Computed values

| Crystal | Symmetry | System | Functional | Remark | Result | observed |
|---|---|---|---|---|---|---|
| C8H4As2 | P21/c | - | r2SCAN+D3(BJ) | - | effective mass of electrons 1.34 m0 | - |
| CuTlTe2 | I-42d, #122 | - | r2SCANh | doubtful: the k-mesh, or the interpolation on it, may be too coarse | calculated electronic band gap 0.18 eV | CuTlTe2 (phase not stated): band gap 0.9 eV |
| ScZrCoZn | P4mm, #99 | - | MACE-MPA-0 (machine-learned potential) | - | bulk modulus 89 GPa | - |
| NTe | Cmcm, #63 | - | rev-vdW-DF2 | doubtful | avg. NN distance rNN 2.004 Å; unit cell dimension c 4.263 Å; average nearest-neighbor distance at the 2-coordinate Te site 2.096 Å | - |
| C26H8Br2F14N2O4 | P-1, #2 | - | r2SCAN+D3(BJ) | doubtful | hole conductivity effective mass (directional harmonic mean) 4.441 m0 | - |
| K4InBrCl4 | Cm, #8 | (001)-plane biaxial strain: +2.4%, cell clamped out of plane | DFT (r2SCAN) | - | calculated minimum vertical band gap 3.629 eV | - |
| AuIn | Pnma, #62 | +3.6% [100] uniaxial strain, lateral dimensions fixed | rMS-RPBEl | - | near-Fermi-level density of states (DOS, window half-width ≈ 0.2 eV) 0.313 states/eV per atom | - |
| Ti6NiAs2 | P-62m, #189 | - | PBEsol+DMFT | - | largest long-lived d-shell local moment in the paramagnetic state 0.182 μ_B; largest instantaneous d-electron local moment 1.653 μ_B; quasiparticle mass renormalisation 1.223 | - |
| CdSiN2 | I-42d, #122 | (001) in-plane biaxial strain of -1.2% | hybrid DFT (HSE06) | - | calculated electronic band gap 3.11 eV | - |
| SbSe2 | C2/m, #12 | (001) in-plane biaxial strain of +2% | rev-vdW-DF2 | - | energy difference ΔE with respect to the unstrained lattice 3.030 meV/atom; half-trace of the in-plane stress tensor (compression negative) 0.864 GPa | - |
| Mg6RhPt5 | Cmmm, #65 | - | r2SCAN+rVV10 | doubtful: it includes the strain energy of another functional's geometry | E_f -0.85 eV atom⁻¹ | - |
| monoclinic scandium oxyfluoride | P2_1/c, #14 | (001) in-plane biaxial strain of -1% | DFT (LDA) | - | effective mass of electrons 2.32 m0 | - |
| YNiS3 | Pnma, #62 | (001)-plane biaxial strain: -3%, cell clamped out of plane | SOGGA | - | calculated electronic band gap 0.00 eV | - |
| Ga4AlBP6 | P3m1, #156 | - | MGGAC | - | calculated electronic band gap 1.46 eV | - |
| C8H7ClO2Ru | P-1, #2 | pressurized to 4 GPa | DFT (LDA) | - | calculated electronic band gap 2.49 eV | - |
| perovskite MgGeO3 | Pnma | - | RS-DDH | - | calculated minimum vertical band gap 5.733 eV | MgGeO3 (Pbca): optical gap 5.68 eV (polycrystal, 295 K, diffuse reflectance) |
| ZnHg3S2Se2 | Fmm2, #42 | - | DFT (PBEsol) | - | bulk modulus 59 GPa | - |
| Sr3PbS4 | P4/mmm, #123 | in the unit cell of Sr3CaS4 | DFT (r2SCAN) | - | effective mass of electrons 0.23 m0 | - |
| MgRh2CoC | P4/mmm | - | DFT (PBEsol) | without LO-TO splitting | maximum zone-center phonon frequency (no LO-TO splitting) 567 cm^-1 | - |
| NbSn3S2Se6 | P2/m, #10 | -1.5% [001] uniaxial strain, lateral dimensions fixed | rev-vdW-DF2 | - | calculated electronic band gap 0.00 eV | - |
| Ti3Pt4Bi4 | I-42m, #121 | (100) in-plane biaxial strain of +1% | evGW0@r2SCAN | - | calculated minimum vertical band gap 0.994 eV | - |
| Mn2Co3Si | P-3m1, #164 | - | MACE-MPA-0 (machine-learned potential) | - | bulk modulus 184 GPa | - |
| Zr4HfMoN6 | C2/m, #12 | - | PET-OMat-S (machine-learned potential) | - | VRH shear modulus G 73.38 GPa; Young's modulus E in the Hill approximation 189.5 GPa; Poisson's ratio νH in the Hill approximation 0.291; polycrystalline P-wave velocity 5.809 km s⁻¹; transverse sound velocity vt of the polycrystalline aggregate 3.151 km s⁻¹; Debye temperature from elastic constants 439.1 K | - |
| Sr2CdH6 | I4/mmm, #139 | - | DFT (LDA) | - | volume per atom 11.9 A^3/atom | - |
| BaAgAl3 | I4mm, #107 | - | DFT (PBEsol) | - | elastic stiffness constant C33 88.48 GPa; elastic stiffness constant C44 45.28 GPa; Poisson's ratio νH in the Hill approximation 0.258; polycrystalline P-wave velocity 4.721 km s⁻¹; transverse sound velocity vt of the polycrystalline aggregate 2.698 km s⁻¹; Debye temperature from elastic constants 314.9 K | - |
| Co3Pd4Ni | Pmm2, #25 | -0.5% uniaxial strain parallel to [010] | DFT (r2SCAN) | - | total magnetic moment per atom 1.03 μB per atom | - |
| HfTi2GeO8 | Cmmm, #65 | - | WC | - | calculated minimum vertical band gap 1.795 eV | - |
| Tl2Pd3Se4 | Fmmm, #69 | in the unit cell of Tl2Ni3Se4 | hybrid DFT (HSE06) | - | near-Fermi-level density of states (DOS, window half-width ≈ 0.2 eV) 0.034 states/eV per atom | - |
| MgGa2HfO6 | R3, #146 | -1.5% uniaxial strain parallel to [0001] | MACE-MPA-0+D3(BJ) (machine-learned potential) | - | energy difference ΔE with respect to the unstrained lattice 1.546 meV/atom; uniaxial tensile stress (negative in compression) -3.106 GPa | - |
| Ti2Nb4Mo8AlAg | C2/m, #12 | +0.8% uniaxial strain parallel to [100] | DFT (r2SCAN) | - | near-Fermi-level density of states (DOS, window half-width ≈ 0.4 eV) 0.946 states/eV per atom; energy difference ΔE with respect to the unstrained lattice 0.632 meV/atom; uniaxial tensile stress (negative in compression) 1.655 GPa | - |
| wurtzite-stannite copper cadmium germanium sulfide | - | -0.8% uniaxial strain parallel to [001] | hybrid DFT (HSE06) | - | calculated minimum vertical band gap 1.803 eV; energy difference ΔE with respect to the unstrained lattice 0.100 meV/atom; uniaxial tensile stress (negative in compression) -1.157 GPa | unstrained Cu2CdGeS4 (orthorhombic, Pmn21): band gap 2.05 eV |
| CaZnO2 | Pmmn, #59 | - | MACE-MPA-0 (machine-learned potential) | - | E_f -2.24 eV atom⁻¹ | - |